Simulation summary

Calculations on vanadium replacing platinum (site 1 of 2) in a sheet of TiSnPt2Se8 (1-in-6 replacement) with r²SCAN yield an a of 3.703 angstrom, a unit-cell parameter b of 12.58 angstrom, a distance between the outermost atomic planes of 3.204 angstrom, an average of the 6 shortest interatomic distances from the doping site of 2.521 angstrom and a relative variation of the area per atom of -0.072 %.

With r²SCAN, we obtain for NaAl11N12 (#146) (far configuration) an a of 10.89 angstrom, a c of 15.16 angstrom and a shortest Na–Na distance of 4.890 angstrom.

With r²SCAN, we obtain for platinum replacing nickel in Sc3NiZn2 (#12) (1-in-4 replacement) an a of 4.659 angstrom, a unit-cell parameter b of 13.85 angstrom, a c of 3.278 angstrom, an average of the 8 shortest interatomic distances from the doping site of 2.820 angstrom and a relative change in volume per atom of 1.014 %.

Calculations on Ir4Ni5 (I4/mmm) with r²SCAN yield an a of 7.805 angstrom, a c of 3.621 angstrom, a mass per unit volume of 15.99 g/cc, an average nearest-neighbor distance of 2.575 angstrom and an average nearest-neighbor distance around Ni (CN = 12) of 2.589 angstrom.

With r²SCAN, we obtain for carbon replacing nitrogen in Ti3GeN2 (#194) (1-in-16 replacement) an a of 3.005 angstrom, a c of 17.86 angstrom, an average of the 6 shortest interatomic distances from the doping site of 2.107 angstrom and a relative change in volume per atom of 0.327 %.

With r²SCAN, we obtain for Se substituting for As (site 3 of 7) in In6GaAs7 (Cm) (1 in 21) an a of 7.426 angstrom, a unit-cell parameter b of 4.308 angstrom, a c of 24.59 angstrom, an average of the 4 shortest interatomic distances from the doping site of 2.745 angstrom and a relative change in volume per atom of 0.988 %.

Calculations on ZrIr2Cu (#123) with r²SCAN yield an a of 3.992 angstrom and a c of 3.772 angstrom.

Calculations on indium replacing scandium (site 1 of 3) in Sc5Ti3N8 (#166) (x_In = 20%) with r²SCAN yield an a of 6.244 angstrom, a c of 15.27 angstrom, an average of the 6 shortest interatomic distances from the doping site of 2.242 angstrom and a relative change in volume per atom of 1.938 %.

With PBEsol, we obtain for a (100) slab of Ta6Nb (around 10 Å thick, {210} surface in the parent cubic setting) an a of 3.278 angstrom, a unit-cell parameter b of 7.336 angstrom, an average nearest-neighbor distance of 2.749 angstrom and a distance between the outermost atomic planes of 8.937 angstrom.

With HSE06, we obtain for GaAl4As3Sb2 (#119) an a of 4.157 angstrom, a c of 29.39 angstrom, a mass per unit volume of 4.223 g/cc, an average nearest-neighbor distance of 2.520 angstrom and a shortest nearest-neighbor distance of 2.491 angstrom.

With HSE06, we obtain for Be2Sn2P3As (#5) an a of 12.21 angstrom, a unit-cell parameter b of 5.444 angstrom and a c of 5.442 angstrom.

Calculations on lithium replacing palladium (site 2 of 3) in Fe6CoPd3Ni2 (#99) (x_Li = 16.7%) with PBEsol yield an a of 2.579 angstrom, a c of 21.49 angstrom, an average of the 12 shortest interatomic distances from the doping site of 2.623 angstrom and a relative change in volume per atom of -1.325 %.

Calculations on MgCd2Hg2S5 (#119) with r²SCAN yield an a of 4.152 angstrom and a c of 29.06 angstrom.

With r²SCAN, we obtain for Ag substituting for K in KCuS (P63/mmc) (1 in 8) an a of 3.947 angstrom, a c of 9.382 angstrom, an average of the 12 shortest interatomic distances from the doping site of 3.226 angstrom and a relative change in volume per atom of -1.777 %.

With r²SCAN, we obtain for Ti3Cu4In (#123) an a of 4.236 angstrom and a c of 6.553 angstrom.

Calculations on zirconium replacing yttrium in Y2Al3Si2 (#12) (1-in-8 replacement) with r²SCAN yield an a of 10.09 angstrom, a unit-cell parameter b of 4.017 angstrom, a c of 6.583 angstrom, an average of the 11 shortest interatomic distances from the doping site of 2.995 angstrom and a relative change in volume per atom of -1.703 %.

With r²SCAN, we obtain for ScRu6P4 (#187) an a of 6.887 angstrom and a c of 3.651 angstrom. Experimentally, ScRu6P4 (P-6m2) has a = 6.9, c = 3.625 Å (single crystal, single-crystal X-ray diffraction).

Calculations on lead replacing gallium in Hf5Ga (#65) (1-in-6 replacement) with r²SCAN yield an a of 4.349 angstrom, a unit-cell parameter b of 13.52 angstrom, a c of 4.289 angstrom, an average of the 12 shortest interatomic distances from the doping site of 3.152 angstrom and a relative change in volume per atom of 1.332 %.

Calculations on MgSe (#59) with HSE06 yield an a of 4.227 angstrom, a unit-cell parameter b of 12.99 angstrom and a c of 6.210 angstrom.

Calculations on Hf substituting for Nb (site 2 of 2) in Ta5Nb3C8 (R-3m) (11.1% Hf) with r²SCAN yield an a of 3.164 angstrom, a c of 62.07 angstrom, an average of the 6 shortest interatomic distances from the doping site of 2.267 angstrom and a relative change in volume per atom of 0.373 %.

Calculations on Y5Sc3As8 (#166) with r²SCAN yield an a of 8.068 angstrom, a c of 19.74 angstrom, a mass per unit volume of 5.277 g/cc, an average nearest-neighbor distance of 2.825 angstrom and an average nearest-neighbor distance around As (CN = 6) of 2.852 angstrom.

Calculations on MgCdZn2Se4 (#121) with r²SCAN yield an a of 5.823 angstrom and a c of 11.81 angstrom.

With r²SCAN, we obtain for Sc substituting for Y in Y2GaTe (R-3m) (1 in 14) an a of 4.096 angstrom, a c of 22.54 angstrom, an average of the 6 shortest interatomic distances from the doping site of 2.906 angstrom and a relative change in volume per atom of -1.193 %.

With r²SCAN, we obtain for Y4ScCu5 (#123) an a of 3.425 angstrom, a c of 17.02 angstrom, a mass per unit volume of 5.973 g/cc, an average nearest-neighbor distance of 2.930 angstrom and a shortest nearest-neighbor distance of 2.810 angstrom.

With r²SCAN, we obtain for Nb3Fe7CoAl (P3m1) (remark: not the ground state) an a of 4.851 angstrom and a c of 7.862 angstrom.

With r²SCAN, we obtain for antimony replacing cadmium (site 1 of 2) in Cd2Hg3Zn3S8 (#81) (1-in-4 replacement) an a of 5.754 angstrom, a c of 11.48 angstrom, an average of the 4 shortest interatomic distances from the doping site of 2.667 angstrom and a relative change in volume per atom of 2.407 %.

Calculations on nitrogen replacing oxygen (next to 2 Sb and 1 Sc) in ScSbO4 (#15) (1-in-16 replacement) with HSE06 yield an a of 6.810 angstrom, a unit-cell parameter b of 10.78 angstrom, a c of 4.911 angstrom, an average of the 3 shortest interatomic distances from the doping site of 2.126 angstrom and a relative change in volume per atom of 1.588 %.

With r²SCAN, we obtain for tantalum replacing zirconium in ZrPdNiSn (#216) (1-in-8 replacement) an a of 6.438 angstrom, an average of the 8 shortest interatomic distances from the doping site of 2.629 angstrom and a relative change in volume per atom of -0.371 %.

Calculations on Sn3Ge3Se5Te (#156) with r²SCAN yield an a of 4.107 angstrom and a c of 21.96 angstrom.

Calculations on titanium replacing gallium (site 3 of 3) in Ga7AlAs8 (#146) (1-in-14 replacement) with r²SCAN yield an a of 9.899 angstrom, a c of 11.98 angstrom, an average of the 4 shortest interatomic distances from the doping site of 2.534 angstrom and a relative change in volume per atom of 0.390 %.

Calculations on K2O (#164) with PBEsol yield an a of 4.058 angstrom, a mass per unit volume of 1.746 g/cc, an average nearest-neighbor distance of 2.607 angstrom and an average nearest-neighbor distance around K (CN = 3) of 2.607 angstrom. Experimentally, K2O (phase not stated) has a density of 2.32 g/cm³ (293 K, cubic).

Calculations on LaZn3Si (Fmm2) with r²SCAN yield an a of 5.929 angstrom, a unit-cell parameter b of 5.943 angstrom, a c of 10.64 angstrom, a mass per unit volume of 6.433 g/cc, an average nearest-neighbor distance of 2.627 angstrom and an average nearest-neighbor distance around Si (CN = 5) of 2.537 angstrom.